r²SCANh gives CsH2PO4 in P21/m a lattice parameter a of 4.908 angstrom, a b lattice parameter of 6.292 angstrom, a lattice parameter c of 7.892 angstrom and a β of 108.35 °. In experiments on it, a = 7.912, b = 6.383, c = 4.88 Å (X-ray diffraction, on the paper's own axes). revPBE+D3 predicts that tetragonal Co1 Ga3 in P42/mnm has a spin moment of cobalt of 0.00 μB. vdW-DF2 gives orthorhombic LuFeO3 in Pnma a calculated electronic band gap of 0.54 eV. When it is measured, the optical gap is 2.06 eV (taking the gap as direct, at an unstated temperature, from a Tauc plot of absorbance, on a powder). RPBE gives orthorhombic YFO an average volume per atom of 11.8 Å³/atom. Measurements on it find a volume of 11.19 Å³/atom (diffraction). LDA predicts that cubic Tm1 Zn1 in Pm-3m has an elastic constant C33 of 105 GPa, an elastic constant C44 of 50.2 GPa and an elastic constant C66 of 50.2 GPa. As measured, it has a C44 of 52.2 GPa (300 K). r²SCAN predicts that RbTiO(PO4) in Pna21 has an elastic constant C33 of 171 GPa, an elastic constant C44 of 57.8 GPa and an elastic constant C66 of 48.0 GPa. HSE06+D3 gives trigonal rubidium hexafluorozirconate in P-3m1 an average volume per atom of 17.0 Å³/atom. Measurements on it find a volume of 17.60 Å³/atom (diffraction). r²SCAN gives monoclinic Ba2 O11 Te2 V2 in P21/m a cohesive energy per atom of 5.24 eV per atom. GGA-PBEsol predicts that monoclinic barium pentatitanate in P21/c has an ε(0) of 51.4. As measured, it has a static permittivity of 41 (ceramic, microwave frequency, hot pressed at 1050 C). SCAN gives Ag5SbS4 in Cmc21 an E_f of -0.15 eV per atom. HSEsol predicts that wulfenite (lead molybdenum oxide) in I41/a has a calculated electronic band gap of 3.73 eV. optB86b-vdW gives alpha-quartz-type gallium(III) arsenate a calculated electronic band gap of 3.25 eV. BLYP gives hcp elemental thallium an average volume per atom of 35.6 Å³/atom. When Tl (P63/mmc) is measured, the volume is 28.57 Å³/atom (297 K, diffraction). r²SCAN predicts that dysprosium ferrite orthoferrite (remark: in its own antiferromagnetic order; 4f moments left out) has a magnetic moment of 0.00 μ_B/atom. LAK gives α-elemental chromium a spin moment of chromium of 2.75 μB. When it is measured, the ordered moment is 0.4 μB (for Cr, bulk). optB88-vdW predicts that orthorhombic Gd1 Pt1 in Pnma has a spin moment of gadolinium of 6.95 μB. revPBE+D3 predicts that demicheleite-(Cl) (BiSCl) in Pnma has an average volume per atom of 24.6 Å³/atom. In the lab, BiSCl (Pnma) shows a volume of 25.33 Å³/atom (diffraction). LAK predicts that elemental ruthenium has an average volume per atom of 14.0 Å³/atom. Measurements on it find a volume of 13.57 Å³/atom (diffraction). r²SCAN, corrected for spin-orbit coupling gives Ta2NiS5 in Cmcm a calculated electronic band gap of 0.00 eV. Measurements on it find a band gap of 0.3 eV (single crystal, 15 K, electronic Raman scattering). r²SCANh gives monoclinic aluminium molybdate a calculated direct gap Eg^dir of 5.20 eV. GGA-PBEsol predicts that antifluorite dimagnesium stannide has an incompressibility of 44 GPa. As measured, Mg2Sn (Fm-3m) has a bulk modulus of 41.3 GPa (Voigt average from measured stiffnesses). vdW-DF-cx predicts that Nb2CAs MAX phase in P63/mmc (remark: the same as without the splitting, since it is a metal in vdW-DF-cx) has a highest zone-center phonon frequency with LO-TO splitting of 625 cm-1. r²SCANh gives orthorhombic I in Cmce a calculated electronic band gap of 1.89 eV. Experimentally, it has a band gap of 1.3 eV. GGA-PBE predicts that tetragonal cerium(III) vanadate in I41/amd has a spin moment of cerium of 0.74 μB. B3LYP gives half-Heusler HfPtSn a lattice parameter a of 6.414 angstrom. In the lab, HfPtSn (F-43m) shows a = 6.31 Å (diffraction). RPBE predicts that HoPO4 in I41/amd has an incompressibility of 121 GPa. In the lab, it shows a bulk modulus of 152 GPa (zircon, single crystal, 300 K, high-pressure single-crystal XRD). BLYP predicts that trigonal caesium hexafluorohafnate in P-3m1 has an average volume per atom of 22.1 Å³/atom. In the lab, it shows a volume of 19.65 Å³/atom (diffraction). r²SCAN0 predicts that 1T-titanium disulphide in P-3m1 has a lattice parameter a of 3.419 angstrom and a lattice parameter c of 6.033 angstrom. As measured, TiS2 (P-3m1) has a = 3.408, c = 5.7 Å (hexagonal). SCAN predicts that α-Sm in R-3m has an average volume per atom of 33.0 Å³/atom. Experiment gives it a volume of 33.12 Å³/atom (diffraction). r²SCAN+D3 predicts that Fe3Si in Fm-3m has an incompressibility of 182 GPa. RPBE gives Nb4AlC3 in P63/mmc an elastic constant C33 of 336 GPa, an elastic constant C44 of 154 GPa and an elastic constant C66 of 148 GPa. HSEsol predicts that rhombohedral elemental bismuth has an elastic constant C33 of 41.5 GPa, an elastic constant C44 of 20.1 GPa and an elastic constant C66 of 30.0 GPa. Experiment gives Bi (R-3m) a C33 of 38.1 GPa (301 K), a C44 of 11.3 GPa (single crystal, 293 K, ultrasonic) and a C66 of 17.65 GPa (trigonal, single crystal).